{"compound": "InAlO3", "space_group": "R3c", "system": "Si substituting for Al, 1 in 8", "method": "LDA", "lattice constant a [Å]": 5.119, "lattice constant c [Å]": 13.11, "mean distance from the doped site to its 6 nearest neighbours [Å]": 1.821, "change in volume per atom [%]": -0.417}
{"compound": "Mo3Si3W2", "space_group": "C2/c", "system": "Ge_Si (next to 4 Mo, 2 Si and 4 W), 1 in every 12 substituted", "method": "PBEsol", "substitution energy [eV]": 1.0}
{"compound": "ordered Ga0.2Al0.8Sb", "space_group": "Imm2", "expt.": "Ga0.2Al0.8Sb (alloy, F-43m): band gap 1.49 eV (300 K, cast ingot, p-type 8.6e17 to 2.8e18 cm-3, optical)", "method": "PBEsol", "theoretical widest gap near the Fermi level [eV]": 0.972, "theoretical gap between filled and empty levels [eV]": 0.972}
{"compound": "Mo2Se6W", "space_group": "Cm", "system": "S_Se (site 4 of 6), 1 in every 18 substituted", "method": "PBE+D3(BJ)", "lattice constant a [Å]": 12.79, "lattice constant b [Å]": 3.274, "lattice constant c [Å]": 9.859, "mean distance from the doped site to its 3 nearest neighbours [Å]": 2.408, "change in volume per atom [%]": -0.632}
{"compound": "BiSbSe3", "space_group": "R3m", "method": "LDA", "theoretical band gap [eV]": 0.0}
{"compound": "Al3AsP2", "space_group": "P3m1", "system": "neutral P_Al (next to 4 P), relative to the pure elements, supercell of 24 atoms", "method": "PBE+D3", "remark": "doubtful: it includes the strain energy of another functional's geometry", "formation energy [eV]": 2.7}
{"compound": "2H-SiC", "space_group": "P63mc", "system": "(11-20) surface, 6.2 Å film, hydrogen-capped", "method": "WC", "ionization potential [eV]": 5.3}
{"compound": "thiospinel CuS4Ti2", "space_group": "Fd-3m", "method": "r2SCAN", "remark": "doubtful", "density of states within about 0.4 eV of the Fermi level [states/eV per atom]": 0.459}
{"compound": "rutile F2Mn (001)", "system": "t_film = 8.3 Å", "method": "PBEsol", "remark": "not the ground state", "surface energy [J/m²]": 0.6}
{"compound": "clinoenstatite-type GeMgO3 (001)", "system": "t_film = 5.1 Å", "method": "PBE+D3(BJ)", "ionization potential [eV]": 6.4}
{"compound": "Ti2CN", "space_group": "R-3m", "system": "(11-20) surface, 4.5 Å film", "method": "PBEsol", "mean distance to the nearest neighbour [Å]": 2.069, "distance between the film's outermost nuclei [Å]": 3.136, "shortest distance between two atoms [Å]": 2.029}
{"compound": "CaHfAs2", "space_group": "R-3m", "system": "neutral O interstitial, under -0.5% of biaxial strain in the (0001) plane ({111} on the underlying cubic axes), 28-atom cell, from the pure elements", "method": "MACE-MPA-0 (machine-learned potential)", "formation energy [eV]": -2.5}
{"compound": "ordered InTe0.25Se0.5S0.25", "system": "2D sheet", "method": "PBE", "energy of mixing from In4Se3S and In4Te3S as such sheets [meV/atom]": 0.980}
{"compound": "AuLiS", "space_group": "Fddd", "system": "neutral V_Li, 24 atoms per supercell", "method": "PBE", "mean outward shift of the defect site's first shell of neighbours [Å]": 0.098, "largest shift of a host atom [Å]": 0.201}
{"compound": "Ag2GeSe6W", "space_group": "R3", "system": "neutral W_Ag (site 1 of 2), 30 atoms per supercell", "method": "PBEsol", "theoretical gap between filled and empty levels [eV]": 0.000}
{"compound": "C3PbSi2 (100)", "space_group": "Imm2", "system": "t_film = 8.2 Å", "method": "PBE", "surface energy [J/m²]": 2.0}
{"compound": "matlockite-type BaClF", "method": "PBE+D3", "mean electron effective mass [electron masses]": 0.56}
{"compound": "θ-Al2O3 (100)", "space_group": "C2/m", "system": "t_film = 11.6 Å", "expt.": "bulk Al2O3 (corundum (alpha), R-3c): optical gap 8.8 eV (300 K, optical spectroscopy)", "method": "PBEsol", "theoretical smallest direct gap [eV]": 4.563}
{"compound": "GeSi4Sn (010)", "space_group": "Cm", "system": "hydrogen-terminated film, 8.0 Å thick", "method": "WC", "ionization potential [eV]": 4.7}
{"compound": "Ga3Al3As3Bi2Sb", "space_group": "Cm", "method": "PBE", "remark": "without LO-TO splitting", "highest zone-center phonon frequency [cm⁻¹]": 301}
{"compound": "ordered W0.5Mo0.5O3", "space_group": "Pmn21", "method": "r2SCAN+rVV10", "formation energy [eV per atom]": -2.2}
{"compound": "Ga2In5Se6SiTe2", "space_group": "P3m1", "system": "short dopant–dopant distance", "method": "r2SCAN+D3(BJ)", "net spin moment of the cell [μB]": 0.039, "largest spin moment on one atom [μB]": 0.007}
{"compound": "MoSi2-type Ti2Pd", "space_group": "I4/mmm", "system": "(100) surface, 7.7 Å film", "method": "PET-OMat-S (machine-learned potential)", "surface energy [J/m²]": 2.0}
{"compound": "cristobalite-type AlO4P", "space_group": "I-4", "expt.": "AlO4P (P3221): volume 12.88 Å³/atom (298 K, diffraction)", "method": "PBE", "volume [Å³ per atom]": 16}